| formula | space group | system | theory | remark | result | expt. |
|---|---|---|---|---|---|---|
| CdMnSe₂ | Pm | - | mBJ | - | maximum local spin moment 4.251 μ_B | - |
| Bi₂FeO₆Sc | R3 | -0.75% axial strain in the [0001] direction | HSEsol | not the ground state | maximum local spin moment 3.971 μ_B | - |
| Se₃TeV₂ | - | 2D form, biaxially strained in plane by -1.2% | DFT-PBEsol | - | maximum local spin moment 0.890 μ_B; energy difference ΔE with respect to the unstrained lattice 3.287 meV/atom; average in-plane stress (tensile positive) -1.317 N/m | - |
| F₆KMoTl₂ | Fm-3m | - | LAK | - | maximum local spin moment 2.596 μ_B | - |
| silver chromium disulfide | R3m | collinear AFM, moments changing sign from one (0001) plane to the next | DFT-PBEsol | - | maximum local spin moment 2.806 μ_B; energy referenced to the state obtained from a ferromagnetic (FM) initial guess -8.42 meV per Cr atom | AgCrS2 (R3m): ordered moment = 2.66 μB (for Cr, at 1.5 K, by neutron diffraction, on a powder) |
| O₄TaV | P-4m2 | constrained to the ScTaO₄ lattice | DFT (r2SCAN) | - | maximum local spin moment 1.866 μ_B | - |
| As₂Cd₃I₂Mn | P3m1 | +2% [1-100] uniaxial strain, lateral dimensions fixed | DFT-PBE | - | maximum local spin moment 4.864 μ_B | - |
| CdCo2SnO6 | R3 | on the lattice of CdTi2SnO6 | DFT-PBEsol | - | maximum local spin moment 2.645 μ_B | - |
| Co₆O₁₆SSr₄ | Fmm2 | - | PBE+U | - | maximum local spin moment 2.940 μ_B | - |
| CdMnTe₂ | R3m | collinear AFM, moments changing sign from one (0001) plane to the next | DFT-PBE | - | maximum local spin moment 4.887 μ_B | - |
| Cs3FeCo2F9 | P63/mmc | - | DFT (r2SCAN) | - | maximum local spin moment 3.750 μ_B | - |
| ferrous metasilicate | C2/c | ferromagnetic | DFT-PBEsol | - | maximum local spin moment 3.549 μ_B | - |